First-principles data

Within DFT (r2SCAN), RbBa₃TaO₆ in R3̄c, no. 167 is found to have an atomic volume of 18 Å3/atom.
Mg₉InAl₂ in P4/mmm, no. 123 was studied in DFT (r2SCAN), where its atomic volume equals 21 Å3/atom.
Within DFT (r2SCAN), CuInTiSe₃ in Cmcm, no. 63 is found to have an atomic volume of 22 Å3/atom.
double perovskite Ba₂NiMoO₆ was studied in r²SCAN+U, where its atomic volume equals 13 Å3/atom. Experiment gives it a volume of 13.03 Å³/atom (diffraction).
Within DFT (r2SCAN), GdCr₂Al₂₀ in Fd3̄m, no. 227 is found to have an atomic volume of 16 Å3/atom. Experiment gives GdCr2Al20 (Fd-3m) a volume of 16.43 Å³/atom (293 K, diffraction).
Within DFT (r2SCAN), Mg₈Ir₂Au in C2/m, no. 12 is found to have an atomic volume of 18 Å3/atom.
Within r²SCAN+rVV10, RbAgCdTe₂ in I4̄m2, no. 119 is found to have an atomic volume of 32 Å3/atom.
Within DFT (r2SCAN), ZnZrF6 in Fm-3m is found to have an atomic volume of 16 Å3/atom.